With GGA-PBEsol, we obtain for PrTiGe (space group #129) (remark: doubtful: the cells may be in different spin or electronic states, so their differences needn't come from the stated change) a density of states within about 0.2 eV of the Fermi level of 3.885 states/eV per atom and a spin polarisation near the Fermi level of 71.37 %.

With r²SCAN+D3(BJ), we obtain for 1T-NbSe2 (space group P-3m1) (-1.2% uniaxial strain along [11-20]) a volume of 22 Å³/atom. Measurements on unstrained NbSe2 (P-6m2) find a volume of 22.24 Å³/atom (diffraction).

Calculations on TiNb5Ge3 (space group R3) with vdW-DF2 (remark: doubtful: it includes the strain energy of another functional's geometry) yield a formation energy of 0.1 eV/atom.

Calculations on ZnSc$_2$HfO$_6$ (space group #187) with HSE (remark: doubtful: it includes the strain energy of another functional's geometry) yield a formation energy of -3.0 eV/atom.

Calculations on MgCo$_2$BiO$_6$ (space group #146) (-3% biaxial strain parallel to (0001)) with r²SCAN yield a strain normal to the (0001) plane of 3.512 %.

With GGA-PBEsol, we obtain for HoCoC (space group #131) (at 2.5 GPa) a volume of 14 Å³/atom.

Calculations on Ru2CoPt4Cu (space group P4/mmm) with r²SCAN yield a density of states within about 0.2 eV of the Fermi level of 0.896 states/eV per atom, a spin polarisation near the Fermi level of -17.55 % and a largest spin moment on one atom of 2.267 μB.

With r²SCAN, we obtain for YAgSe$_2$ (space group #166) (at the lattice parameters of ScAgSe$_2$) a mean electron effective mass of 0.70 m_e.

With HSE, we obtain for La$_3$Cu$_2$Sn$_4$ (space group #12) (-1% biaxial strain parallel to (100)) a density of states within about 0.2 eV of the Fermi level of 0.321 states/eV per atom, an energy relative to the unstrained cell of 2.686 meV/atom and a mean in-plane stress, positive in tension of -1.642 GPa.

Calculations on TaRuCo$_2$ (space group #139) with HSE (remark: doubtful: it includes the strain energy of another functional's geometry) yield a formation energy of 0.2 eV/atom.

Calculations on Mo$_2$RhNi$_8$ (space group #12) with HSE (remark: doubtful: it includes the strain energy of another functional's geometry) yield a formation energy of 0.1 eV/atom.

With MACE-MPA-0 (machine-learned potential), we obtain for Ba$_4$SO$_3$ (space group #215) a formation energy of -2.3 eV/atom.

With HSE, we obtain for V2Au (space group C2/m) a theoretical band gap of 0.0 eV.

Calculations on CrWN$_2$ (space group #25) (-0.8% biaxial strain parallel to (001)) with r²SCAN+rVV10 yield a theoretical band gap of 0.0 eV.

Calculations on blue gold (AuIn$_2$) (+3% biaxial strain parallel to (110)) with HSE yield a theoretical band gap of 0.0 eV. Experimentally, unstrained AuIn2 (Fm-3m) has a band gap of 0 eV (a metal, no gap).

Calculations on PbBiSbB$_2$O$_7$ (space group #146) with HSE yield a density of 6.840 g/cm³, a mean distance to the nearest neighbour of 1.656 Å, a lattice constant a of 5.053 Å, a lattice constant c of 22.12 Å and a mean distance from the Pb site to its 6 nearest neighbours of 2.633 Å.

Calculations on Sn$_2$Sb$_2$Te$_3$S$_2$ (space group #8) (-1.5% biaxial strain parallel to (100)) with GGA-PBEsol (remark: doubtful) yield an energy relative to the unstrained cell of 4.851 meV/atom.

With vdW-DF2, we obtain for PtCuGaMg (space group #216) a density of states within about 0.2 eV of the Fermi level of 0.294 states/eV per atom and a mean Fermi velocity of 10.89 10⁵ m/s.

Calculations on MgSnF$_6$ (space group #225) with r²SCAN (remark: doubtful) yield a hole mass (harmonic mean over directions) of 2.801 m_e.

Calculations on Sr$_3$MnFeO$_7$ (space group #63) with r²SCAN (remark: not the ground state) yield a density of states within about 0.4 eV of the Fermi level of 0.089 states/eV per atom, a spin polarisation near the Fermi level of 86.34 %, a largest spin moment on one atom of 3.187 μB and an energy relative to the I4mm order of 2.059 meV/atom.

Calculations on Pb$_2$GeHgTe$_4$ (space group #65) with LAK (remark: doubtful: it includes the strain energy of another functional's geometry) yield a formation energy of -0.1 eV/atom.

Calculations on Pb$_4$ZnSeTe$_4$ (space group #139) with GGA-PBEsol yield a theoretical band gap of 0.3 eV.

With EAM (force field), we obtain for Fe$_3$Pd (space group #59) a lowest optical phonon at the zone centre (negative if imaginary) of 97.01 cm⁻¹.

With MS2, we obtain for Zr$_4$B$_3$C (space group #221) (remark: doubtful: it includes the strain energy of another functional's geometry) a formation energy of -0.5 eV/atom.

Calculations on NiAgAl$_4$ (space group #123) with GGA-PBEsol yield a theoretical band gap of 0.0 eV.

With HSE, we obtain for CsMgZn$_3$As$_3$ (space group #25) (at the lattice parameters of CsCdZn$_3$As$_3$) a theoretical smallest direct gap of 0.954 eV and a median energy of the optical transitions of 4.406 eV.

With GGA-PBEsol, we obtain for La$_2$TaNbO$_8$ (space group #5) (-2.25% (100) biaxial strain, out-of-plane dimension fixed) a mean distance to the nearest neighbour of 1.968 Å, a shortest distance from O to its first shell of neighbours of 1.848 Å and a longest distance from O to its first shell of neighbours of 1.928 Å.

Calculations on cubic perovskite BaZrO$_3$ (-2% biaxial strain parallel to (110)) with r²SCAN yield a mean electron effective mass of 0.50 m_e.

Calculations on CaLaSe$_2$ (space group #123) (-0.75% biaxial strain parallel to (001)) with PET-MAD-S 1.6 (machine-learned potential) yield a volume of 27 Å³/atom.

With LDA+SOC, we obtain for fluorite-type PtSn$_2$ (-1.5% biaxial strain parallel to (111)) a theoretical band gap of 0.0 eV.

With r²SCAN, we obtain for ScInGaTiO$_6$ (space group #146) (at the lattice parameters of ScInGaCrO$_6$) a mean distance to the nearest neighbour of 1.981 Å and a mean distance from the Ti site to its 6 nearest neighbours of 2.037 Å.

With MACE-MPA-0 (machine-learned potential), we obtain for Sn$_2$TiPbO$_6$ (space group #99) (remark: doubtful: it relaxed to a cell whose proportions differ from the given one's by over 8%; without LO-TO splitting) a highest zone-center phonon frequency of 843 cm-1.